First-principles data

compound & experiment & theory & calculated largest energy gap near the Fermi level [eV] & calculated gap between the highest occupied and lowest unoccupied levels [eV] \\
\hline
zincblende magnesium telluride & band gap = 3.6 eV & RS-DDH & 3.648 & 3.648 \\